Ca2MoO5 [C2], (100) surface, 4.3 Å film
functional: HSE06
EA: 1.83 eV

CoPtSe₄, aluminum incorporated on the cobalt sublattice (Al_Co) in a sheet, 1 out of 6
functional: BLYP
remark: doubtful
electron work function: 5.39 eV

copper(II) orthovanadate [P1̄], germanium incorporated on the vanadium sublattice (Ge_V), 1 out of 4
functional: r²SCAN
remark: doubtful
calculated maximum gap around the Fermi energy: 0.576 eV
expt.: undoped Cu3V2O8 (P-1): band gap = 2.18 eV (powder, diffuse reflectance)

FrLiMgTe2 [I-4m2]
functional: r²SCAN
atomic volume: 34.9 Å³ per atom